Simulation summary

| Crystal | Space group | Case | lab value | Method | Remark | Result |
|---|---|---|---|---|---|---|
| Sc2Ni2Pb | Cmmm, orthorhombic | - | - | r2SCAN | - | atomic volume 17.9 Å³ per atom |
| LuNiC2 | P4/nmm | - | - | r2SCAN | - | density 9.85 g/cm³; decomposition energy ΔE_d (compound minus competing phases) 65 meV/atom; cohesion energy 6.40 eV/atom; N(E_F) 0.41 per eV per atom |
| FeSi-type RuGe | - | - | - | r2SCAN | - | density 10.09 g/cm³; decomposition energy ΔE_d (compound minus competing phases) 7 meV/atom; cohesion energy 5.35 eV/atom |
| MnFe2IrO8 | Imm2, orthorhombic | - | - | r2SCAN | - | calculated bandgap energy 0.00 eV |
| Li4MoAs3 | C2/m, monoclinic | - | - | r2SCAN | - | ΔE_f -0.57 eV/atom |
| LiErS2 | P63mc, hexagonal | - | - | HSE06 | 4f levels left out | calculated minimum direct band gap 3.68 eV |
| CuNiF6 | R-3, rhombohedral | element: Li | - | r2SCAN | - | mean potential for lithium intercalation 5.69 V; Li insertion capacity 110 mAh/g |
| InAlSi2O6 | P-1 | - | - | r2SCAN | - | atomic volume 15.8 Å³ per atom |
| IrVF6 | R-3, rhombohedral | - | - | r²SCAN+U | - | ΔE_f -2.37 eV/atom |
| Li2MoCl6 | R-3, rhombohedral | - | - | r²SCAN+U+rVV10 | - | density 2.78 g/cm³; decomposition energy ΔE_d (compound minus competing phases) -12 meV/atom |
| BaSrPb | F-43m | - | - | r2SCAN | - | ΔE_f -0.69 eV/atom |
| alpha-MnO(OH) | - | - | volume 8.72 Å³/atom (diffraction) | r²SCAN+U | - | atomic volume 8.8 Å³ per atom |
| Ba4Mo9S22 | P1, triclinic | - | - | r²SCAN+rVV10 | - | shear modulus 20 GPa; modulus of elasticity in tension 53 GPa |
| K3CrI3Cl2 | C2/c | - | - | r²SCAN+U+rVV10 | - | ΔE_f -1.47 eV/atom |
| SrEuSe4 | P4/nbm, tetragonal | - | - | r2SCAN | - | shear modulus 28.1 GPa; modulus of elasticity in tension 70 GPa |
| NiMnF4 | C2/c, monoclinic | - | - | r²SCAN+U | - | ΔE_f -2.55 eV/atom |
| Li2CoTe2 | Pmma, orthorhombic | - | - | r2SCAN | - | ΔE_f -0.65 eV/atom |
| MnOF2 | I4/mcm, tetragonal | - | - | r²SCAN+U | - | largest local moment 2.87 Bohr magnetons; net magnetization 0.68 T; magnitude of the spin polarisation P at the Fermi energy 100 %; energy of the lowest non-ferromagnetic order relative to the ferromagnetic state 110.7 meV per magnetic atom |
| Pd4AuHg2Sn | P4/mmm, tetragonal | - | - | r2SCAN | - | density 13.82 g/cm³; decomposition energy ΔE_d (compound minus competing phases) 23 meV/atom; cohesion energy 3.30 eV/atom; N(E_F) 0.39 per eV per atom |
| calcite LuBO3 | - | - | LuBO3 (phase not stated): density 6.9 g/cm³ | PBE | - | density 6.70 g/cm³; decomposition energy ΔE_d (compound minus competing phases) -43 meV/atom; cohesion energy 7.01 eV/atom |
| N3S4Cl | P21/m, monoclinic | - | - | r²SCAN+D4 | - | atomic volume 21.7 Å³ per atom |
| Zr5Bi3 | P63/mcm | - | - | r2SCAN | - | net magnetization 0.15 μB per atom |
| LuMn2S4 | Fd-3m, cubic | - | - | r2SCAN | - | atomic volume 21.5 Å³ per atom |
| Ac2NiCoO6 | P21/c, monoclinic | - | - | r²SCAN+U | - | largest local moment 2.79 Bohr magnetons; net magnetization 0.48 T |